First-principles data

Task: estimate the r2SCAN+U result for TlCuO (I4_1/a).
Answer: V/N 19.2 Å³/atom

Q: What does r2SCAN give for Zr3TiSbTe3 (P-6m2)?
A: The V/N is 23.8 Å³/atom.

Task: estimate the r2SCAN result for PtHfO4 (Imma).
Answer: V/N 11.6 Å³/atom

Task: estimate the r2SCAN+rVV10 result for SeO2 (P21).
Answer: V/N 14.8 Å³/atom
In the lab, SeO2 (P42/mbc) shows a volume of 14.58 Å³/atom (139 K, diffraction).

Task: estimate the r2SCAN result for Mn7CoBi4Sb4 (P-1).
Answer: V/N 22.5 Å³/atom

Q: What does r2SCAN give for SiO2 (C2/m)?
A: The V/N is 11.6 Å³/atom.
Experimentally, SiO2 (P3221) has a volume of 12.54 Å³/atom (diffraction).

Task: estimate the B3LYP result for LiAl(CN2)2 (P4_2/nnm).
Answer: V/N 13.0 Å³/atom

Task: estimate the rev-vdW-DF2 result for ZrHI3 (Ima2).
Answer: V/N 33.2 Å³/atom

Task: estimate the r2SCAN+rVV10 result for cubic ZnS.
Answer: V/N 19.4 Å³/atom
When ZnS (F-43m) is measured, the volume is 19.78 Å³/atom (diffraction).

Task: estimate the r2SCANh result for Lu3Ga2Al3O12 garnet.
Answer: V/N 10.8 Å³/atom

Task: estimate the r2SCAN result for Cu2FeSiSe4 (I-42m).
Answer: V/N 21.1 Å³/atom

Task: estimate the SCAN result for BaSr4Ti8Sn3O24 (Pmm2).
Answer: V/N 13.1 Å³/atom

Q: What does r2SCAN give for W8CuAl5 (P4/mmm)?
A: The V/N is 15.3 Å³/atom.

Q: What does r2SCAN give for Sc4N3 (C2/m)?
A: The V/N is 13.2 Å³/atom.

Q: What does PBEsol give for NbW4Ge2Si8 (I4/mmm)?
A: The V/N is 13.8 Å³/atom.

Q: What does r2SCAN+rVV10 give for BaSr2PbTe4 (Pmmm)?
A: The V/N is 38.0 Å³/atom.